Q: What does DFT (PBEsol) give for tetragonal scandium yttrium aluminum oxide ScYAl₂O₆ in P4/mmm?
A: The formation energy from the elements is -3.16 eV per atom.

Q: What does DFT (PBE) give for cubic PbCaHfSnO₆ in F4̄3m?
A: The formation energy from the elements is -2.35 eV per atom.

Q: What does r2SCAN+rVV10 give for M'-type yttrium tantalate (starting from a monoclinic Pc cell) (remark: doubtful: it includes the strain energy of another functional's geometry)?
A: The formation energy from the elements is -3.66 eV per atom.
In the lab, it shows a formation enthalpy of -2067 kJ/mol, or -3.571 eV/atom (M' monoclinic, powder, 298 K, oxide melt solution calorimetry with literature oxide enthalpies).

Task: estimate the DFT (PBE) result for hexagonal ZrSiC₂ in P6₃mc.
Answer: formation energy from the elements -0.01 eV per atom

Q: What does SCAN give for BaAl2ZrO6 in R32 (remark: doubtful: it includes the strain energy of another functional's geometry)?
A: The formation energy from the elements is -3.23 eV per atom.

Task: estimate the PBE+D3(BJ) result for trigonal In₂GaP₂As in P3m1.
Answer: formation energy from the elements -0.24 eV per atom

Q: What does PBE+D3(BJ) give for Ge4S5Se3 in Pm?
A: The formation energy from the elements is -0.27 eV per atom.

Q: What does SCAN give for rhombohedral ruthenium cobalt silicide RuCoSi₄ in R3̄m (remark: doubtful: it includes the strain energy of another functional's geometry)?
A: The formation energy from the elements is -0.34 eV per atom.

Task: estimate the SevenNet-0 (machine-learned potential) result for tetragonal In₆P₅As in P4̄m2.
Answer: formation energy from the elements -0.22 eV per atom

Task: estimate the DFT (PBEsol) result for BaSrZr2O6 in Fm-3m.
Answer: formation energy from the elements -3.35 eV per atom

Q: What does r2SCAN+rVV10 give for rhombohedral lanthanum scandium yttrium oxide LaScY₂O₆ in R3 (remark: doubtful: it includes the strain energy of another functional's geometry)?
A: The formation energy from the elements is -3.86 eV per atom.

Task: estimate the DFT (LDA) result for tetragonal strontium hafnium titanium oxide Sr₃HfTi₂O₉ in P4/mmm (remark: doubtful: it includes the strain energy of another functional's geometry).
Answer: formation energy from the elements -3.60 eV per atom

Q: What does PET-OMat-S (machine-learned potential) give for tetragonal Zr₂PtAg intermetallic in P4/mmm?
A: The formation energy from the elements is -0.49 eV per atom.

Q: What does PET-MAD-S 1.6 (machine-learned potential) give for trigonal lead mercury sulfide Pb₂HgS₃ in P3̄m1?
A: The formation energy from the elements is -0.49 eV per atom.

Q: What does PET-OMAD-S (machine-learned potential) give for trigonal HfZr₂C₂N in P3m1?
A: The formation energy from the elements is -1.35 eV per atom.

Task: estimate the PET-OMAD-S (machine-learned potential) result for orthorhombic Ta₂NbW₃ intermetallic in Cmmm.
Answer: formation energy from the elements -0.04 eV per atom

Q: What does DFT (PBEsol) give for rhombohedral Ag₅NCl₂ in R3̄m?
A: The formation energy from the elements is 0.32 eV per atom.

Q: What does TPSS give for triclinic Cd₄S₂TeSe in P1 (remark: doubtful: it includes the strain energy of another functional's geometry)?
A: The formation energy from the elements is -0.53 eV per atom.

Q: What does rSCAN give for tetragonal cesium lanthanum iridium oxide CsLaIrO₄ in I4mm (remark: doubtful: it includes the strain energy of another functional's geometry)?
A: The formation energy from the elements is -1.86 eV per atom.

Task: estimate the PET-MAD-S 1.6 (machine-learned potential) result for orthorhombic Cd₃SSe₂ in Immm.
Answer: formation energy from the elements -0.68 eV per atom

Q: What does r2SCAN+D3(BJ) give for tetragonal cadmium mercury bromide CdHg₃Br₈ in P4̄2m (remark: doubtful: it includes the strain energy of another functional's geometry)?
A: The formation energy from the elements is -0.80 eV per atom.

Task: estimate the MACE-MPA-0 (machine-learned potential) result for monoclinic titanium tungsten nickel silicide Ti₂WNiSi₄ in Pm.
Answer: formation energy from the elements -0.45 eV per atom

Q: What does WC give for rhombohedral ZrTiSiN in R3m?
A: The formation energy from the elements is -1.30 eV per atom.

Q: What does PET-MAD-S 1.6 (machine-learned potential) give for HfIrSi2 in Pmn21?
A: The formation energy from the elements is -0.69 eV per atom.